Crystal & Space group & Case & Method & Remark & Result & experiment \\
\hline
monoclinic bismuth selenochloride (BiSeCl) & P2$_1$/m, No. 11 & - & r2SCAN+D3(BJ) & - & average volume per atom 30.0 Å3/atom & - \\
tetragonal ReNb$_4$ & I4/m, No. 87 & - & PET-OMat-S (machine-learned potential) & - & formation enthalpy -0.14 eV/atom & - \\
trigonal MgCd$_5$SSe$_5$ & P3m1, No. 156 & - & hybrid DFT (HSE06) & - & calculated E$_g$^dir 1.756 eV; median energy of optical transitions 6.107 eV & - \\
alpha-CV$_2$ & - & - & GFN1-xTB (tight binding) & - & average volume per atom 11.1 Å3/atom & volume 10.99 Å³/atom (diffraction) \\
C6H8N2Te2 & P21/c & at 4.5 GPa & r2SCAN+D3(BJ) & - & density of states within about 0.4 eV of the Fermi energy 0.088 states/eV per atom & - \\
LaPt4Si & Cmmm & - & DFT (r2SCAN) & doubtful: it includes the strain energy of another functional's geometry & formation enthalpy -0.99 eV/atom & - \\
4H-gallium(II) selenide & - & - & rVV10 & - & elastic constant C$_{33}$ 38.66 GPa; elastic constant C$_{44}$ 8.57 GPa; VRH Poisson's ratio 0.265 & - \\
RbSbF4 & C2 & on the lattice of CsSbF4 & DFT (r2SCAN) & - & m$_e$* 1.50 m_e & - \\
AgCuInGaSe4 & I-4 & +3% biaxial strain in the (100) plane & r2SCAN0 & - & calculated electronic band gap 1.82 eV & - \\
NbCu2Al & Fm-3m & - & SCAN & doubtful: it includes the strain energy of another functional's geometry & formation enthalpy -0.14 eV/atom & - \\
orthorhombic MoTiGe & Pnma, No. 62 & under 7.5 GPa pressure & DFT (r2SCAN) & - & maximum distance from Ti to its first-shell neighbors 3.013 Å; volume change -3.707 % & - \\
tetragonal nitrogen (N) & P4$_2$/mnm, No. 136 & under 2 GPa pressure & MVS & - & m$_e$* 1.05 m_e & - \\
monoclinic Sn$_4$SeS$_3$Te$_4$ & Cm, No. 8 & - & TM & doubtful: it includes the strain energy of another functional's geometry & formation enthalpy -0.32 eV/atom & - \\
orthorhombic SnHf$_2$SiO$_8$ & Cmm2, No. 35 & - & DFT (r2SCAN) & - & mass density 7.884 g/cm3; avg. NN distance r$_{NN}$ 1.912 Å; unit-cell parameter a 6.546 Å; lattice constant b 6.588 Å; c 6.171 Å; average nearest-neighbor distance at the 6-coordinate Sn site 2.067 Å & - \\
B2 MoW & Pm$\bar{3}$m, No. 221 & +2% (001) biaxial strain & EAM (force field) & - & total energy per atom referenced to zero strain 20.82 meV atom⁻¹; avg. in-plane stress (+ = tension) 10.32 GPa & - \\
monoclinic Pt$_2$Ti$_2$S$_3$Se$_5$ & Pm, No. 6 & - & r2SCAN+rVV10 & doubtful: the gap is so narrow that the bands may be crossed or inverted & calculated E$_g$^dir 0.142 eV & - \\
monoclinic Co$_{16}$FeMn & C2/m, No. 12 & - & DFT (r2SCAN) & - & average volume per atom 11.0 Å3/atom & - \\
B2 lead(II) selenide & - & under 2 GPa pressure & DFT (r2SCAN) & - & average v$_F$ 4.816 10⁵ m/s & - \\
triclinic C$_6$H$_6$Ga$_2$F$_2$O$_4$ & P$\bar{1}$, No. 2 & - & HSE06+D3 & - & average volume per atom 10.8 Å3/atom & - \\
cubic SnNiV$_6$ & Pm$\bar{3}$, No. 200 & - & DFT (PBEsol) & - & formation enthalpy -0.06 eV/atom & - \\
TaAsTe & P4/nmm & on the lattice of TaAsSe & DFT (r2SCAN) & - & avg. NN distance r$_{NN}$ 2.715 Å; average nearest-neighbor distance at the 5-coordinate Te site 2.918 Å & - \\
Pb3Au2Zn2P4 & P-3m1 & +3.6% shear strain between [11-20] and [0001] & PET-OMat-S (machine-learned potential) & - & total energy per atom referenced to zero strain 2.275 meV atom⁻¹; shear stress 0.896 GPa & - \\
rhombohedral Zr$_2$LaNaO$_6$ & R3, No. 146 & under uniaxial strain of -2.25% in the [1$\bar{1}$00] direction, other dimensions fixed & DFT (r2SCAN) & - & calculated electronic band gap 4.48 eV & - \\
trigonal CdCu$_2$SrSb$_2$ & P$\bar{3}$m1, No. 164 & - & DFT (r2SCAN) & - & mass density 6.915 g/cm3; avg. NN distance r$_{NN}$ 2.795 Å; unit-cell parameter a 4.453 Å; c 7.979 Å; average nearest-neighbor distance at the 12-coordinate Cd site 3.027 Å & - \\